First-principles data

We ran DFT (r2SCAN) on NaCl-type GaN(001) surface (10.6 Å thin film) and found that its electron affinity is 4.4 eV. When GaN (P63mc) is measured, the electron affinity is 4.1 eV (n-type).
We ran DFT (r2SCAN) on monoclinic Ru2GeSi(100) surface (P21, No. 4) (14.3 Å thin film) and found that its theoretical band gap is 0.0 eV. Experiment gives bulk RuSi0.5Ge0.5 (alloy, P213) a band gap of 0.2 eV (electrical transport).
When a neutral selenium vacancy defect (6-fold site) in a sheet of GeSb2Se2Te2 (28 atoms per supercell) is calculated with DFT (PBEsol), the theoretical largest gap near EF is 0.232 eV and the theoretical HOMO-LUMO energy gap ΔEHL is 0.232 eV.
We ran DFT (PBEsol) on Mg3SSe2 (P-3m1) and found that its theoretical direct band gap is 2.608 eV.
When the (0001) surface of CaMg2Bi2 (P-3m1) (7.6 Å film) is calculated with MACE-MPA-0 (machine-learned potential), the specific surface energy is 0.5 J/m².
When orthorhombic PbHfS3(010) surface (Pnma, No. 62) (3.8 Å thin film) is calculated with DFT (PBE), the ionisation energy is 6.4 eV.
We ran MACE-MPA-0 (machine-learned potential) on a neutral boron vacancy defect (3-fold site) in trigonal B2NP (P3m1, No. 156) (36-atom simulation cell, with respect to the elemental phases) and found that its energy of formation is 0.7 eV.
When a neutral cadmium vacancy defect (site 2 of 2) in tetragonal Cd3ZnS4 (P-42m, No. 111) (referenced to the elemental phases, 32 atoms per supercell, biaxial ε∥ = -0.5% in (001)) is calculated with DFT (PBEsol), the energy of formation is 3.9 eV.
We ran DFT (PBEsol) on a neutral zirconium vacancy defect in rhombohedral Al4Zr2C5 (R-3m, No. 166) (33-atom simulation cell, with respect to the elemental phases) and found that its energy of formation is 8.8 eV.
When monoclinic TiCl4 (C2/c, No. 15) is calculated with DFT (r2SCAN) (remark: doubtful), the electron effective mass is 5.35 m0.
We ran DFT (PBEsol) on L12 PtCu3(111) surface (10.8 Å thin film) and found that its electron work function is 5.0 eV.
We ran PBE+D3(BJ) on a sheet of PbTiCl6 (R3) (2 layers) and found that its average nearest-neighbor distance is 2.420 angstrom, its height difference Δz between the highest and lowest atoms is 8.352 angstrom and its average layer spacing d_avg is 5.506 angstrom.
We ran GLLB-SC on a sheet of monoclinic SnPtS2Se2 (Pm, No. 6) (2L) and found that its theoretical band gap is 1.4 eV.
We ran r2SCAN+SOC on tetragonal Na2Au(100) surface (I4/mcm, No. 140) (7.4 Å thin film) (remark: doubtful: it includes the strain energy of another functional's geometry) and found that its specific surface energy is 0.4 J/m².
We ran DFT (PBEsol) on palladium incorporated on the cobalt sublattice in orthorhombic CoCuGe2 (Pmn21, No. 31) (with 25% palladium) and found that its density of states N(E) averaged over approximately EF ± 0.4 eV is 0.404 states/eV per atom.
When orthorhombic CsI3(001) surface (Pnma, No. 62) (5.2 Å thin film) is calculated with DFT (PBE), the theoretical direct band gap is 2.135 eV. Experimentally, bulk CsI3 (Pnma) has a band gap of 1.79 eV (single crystal).
We ran SCAN on a sheet of orthorhombic Sb2Se3 (Pnma, No. 62) (1 ML) and found that its ionisation energy is 5.3 eV. In experiments on Sb2Se3 (orthorhombic, Pbnm setting, Pnma), the ionisation energy is 5.13 eV ((100) face, XPS valence band edge and secondary electron cut-off).
When the (001) surface of BaCuO2 (Cmcm) (6.0 Å film) is calculated with DFT (PBEsol), the density of states N(E) averaged over approximately EF ± 0.2 eV is 0.897 states/eV per atom.
When Ni(111) surface (4.0 Å thin film) is calculated with DFT (PBE), the density of states N(E) averaged over approximately EF ± 0.2 eV is 1.738 states/eV per atom, the spin polarization near the Fermi level is -79.54 % and the largest on-site spin moment is 0.711 Bohr magnetons.
We ran DFT (LDA) on rock-salt LaTe(110) surface (Fm-3m, No. 225) (11.3 Å thin film) (remark: doubtful) and found that its density of states N(E) averaged over approximately EF ± 0.2 eV is 0.819 states/eV per atom.
When the (001) surface of MgZnO2 (I41/amd) (6.4 Å film) is calculated with PBE0@PBE, the ionisation energy is 6.2 eV.
When the (001) surface of NaSbO2 (C2/c) (6.6 Å film) is calculated with DFT (PBEsol), the specific surface energy is 0.5 J/m².
We ran DFT (PBEsol) on the (11-20) surface of MnHgSSe (P3m1) (6.2 Å film) and found that its ionisation energy is 4.9 eV.
We ran PBE+D3(BJ) on a sheet of PtS2 (P-3m1) (4 layers) and found that its ionisation energy is 5.3 eV.
When a neutral Mo-on-S antisite in 2H-MoS2 (P63/mmc) (24-atom cell) is calculated with vdW-DF-cx, the largest on-site spin moment is 1.838 Bohr magnetons.
When a sheet of Bi4Sb2Te3S6 is calculated with DFT (PBEsol), the formation energy from the elements is -0.2 eV/atom.
We ran DFT (PBEsol) on monoclinic Y3Ga2InN6 (Cm, No. 8) and found that its theoretical band gap is 1.6 eV.
When a neutral Cu interstitial in NaSnSb (P63mc) (24-atom cell, from the pure elements) is calculated with DFT (PBEsol) (remark: doubtful), the energy of formation is 0.7 eV.
When hexagonal Nb3CN2 (P-6m2, No. 187) is calculated with SevenNet-l3i5 (machine-learned potential), the K0 is 309 GPa.
When a sheet of HfS2 (P63/mmc) (2 layers) is calculated with PBE+D3(BJ), the average nearest-neighbor distance is 2.557 angstrom, the height difference Δz between the highest and lowest atoms is 9.227 angstrom and the average layer spacing d_avg is 6.094 angstrom.
We ran PET-MAD-S 1.6 (machine-learned potential) on hafnium incorporated on the tantalum sublattice in monoclinic TaNbO5 (P2/m, No. 10) (1 out of 4) and found that its substitutional energy is 0.1 eV.
We ran DFT (PBEsol) on monoclinic Ge2BiSbSe5 (Cm, No. 8) and found that its mass per unit volume is 6.184 g cm⁻³, its average nearest-neighbor distance is 2.659 angstrom, its a-axis length is 12.78 angstrom, its b lattice parameter is 5.692 angstrom, its lattice parameter c is 9.019 angstrom and its angle β between the conventional lattice vectors a and c is 134.5 deg.